DFT results

BaGa₂GeS₆ (P1, No. 1)
functional: r²SCAN+rVV10
static dielectric constant ε0: 12.2

Ruddlesden-Popper Sr₂TiO₄
functional: r²SCAN
static dielectric constant ε0: 59.8
expt.: static permittivity = 37.4 (Ruddlesden-Popper n=1, ceramic, 300 K, dielectric measurement)

LiBTe2 (I-42d)
functional: r²SCAN+rVV10
static dielectric constant ε0: 8.6

BaTiO3 (R3m)
functional: r²SCAN
static dielectric constant ε0: 5.7
expt.: BaTiO3 (P4mm): static permittivity = 1200 (298 K)

AgC2N3 (P3121)
functional: r²SCAN+rVV10
static dielectric constant ε0: 7.7

Bi₄Re₂O₁₃ (P1̄, No. 2)
functional: r²SCAN+rVV10
static dielectric constant ε0: 22.1

AuPO₄ (C2/c, No. 15)
functional: r²SCAN
static dielectric constant ε0: 5.8

K₃Cu₃P₂ (Cmcm, No. 63)
functional: r²SCAN+rVV10
static dielectric constant ε0: 10.2

rhombohedral MoS₂
functional: r²SCAN+rVV10
static dielectric constant ε0: 11.9
expt.: MoS2 (2H, P63/mmc): static permittivity = 6.28 (along c, infrared reflectivity)

TaBO4 (I41/amd)
functional: HSE
static dielectric constant ε0: 13.5

Sr₂H₃Br (P3̄m1, No. 164)
functional: r²SCAN
static dielectric constant ε0: 10.6

Ca₂AlVO₆ (C2/m, No. 12)
functional: r²SCAN
static dielectric constant ε0: 43.3

InBr (Cmcm)
functional: r²SCAN+rVV10
static dielectric constant ε0: 46.2
expt.: static permittivity = 34.7

CsZnSb(SO₄)₃ (P6₃, No. 173)
functional: r²SCAN
static dielectric constant ε0: 8.8

SrIBr (Pnma, No. 62)
functional: r²SCAN+rVV10
static dielectric constant ε0: 10.0

LiBF4 (P21)
functional: r²SCAN
static dielectric constant ε0: 5.9

beta-HfNI
functional: r²SCAN+D4
static dielectric constant ε0: 10.8

LaGaSe₂ (R3̄m, No. 166)
functional: r²SCAN+rVV10
static dielectric constant ε0: 29.6

RbHgScTe₃ (Cmcm, No. 63)
functional: r²SCAN
static dielectric constant ε0: 26.5

Sr(IO₃)₂ (P2₁, No. 4)
functional: r²SCAN
static dielectric constant ε0: 10.6

LiNbIrIn (F4̄3m, No. 216)
functional: r²SCAN
static dielectric constant ε0: 38.1

Pb₃Bi₂Se₆ (R3̄m, No. 166)
functional: r²SCAN+rVV10
static dielectric constant ε0: 85.4

SmBiV2O8 (I-4m2)
functional: GGA-PBEsol
static dielectric constant ε0: 22.0

Zn2PoO3Cl2 (P21/m)
functional: r²SCAN+rVV10
static dielectric constant ε0: 14.9

TlIF₄ (C2/m, No. 12)
functional: HSE
static dielectric constant ε0: 11.6

NaCoC₄O₄ (P4̄3m, No. 215)
functional: r²SCAN
static dielectric constant ε0: 3.3

K2SO4 (Pnma)
functional: r²SCAN
static dielectric constant ε0: 6.2
expt.: static permittivity = 6.4 (295 K, dielectric measurement at 2 MHz)

LiAlS₂ (I4̄2d, No. 122)
functional: r²SCAN
static dielectric constant ε0: 6.4

NaLiSO4 (P212121)
functional: r²SCAN
static dielectric constant ε0: 5.5

AlOCl (Pca21)
functional: r²SCAN+D4
static dielectric constant ε0: 5.5

TlGaSe₂ (I4/mcm, No. 140)
functional: r²SCAN+rVV10
static dielectric constant ε0: 30.5
expt.: TlGaSe2 (C2/c): static permittivity = 16 (single crystal, along c, approximate, weakly dependent on temperature and frequency)

AgScSe2 (R-3m)
functional: r²SCAN+rVV10
static dielectric constant ε0: 24.9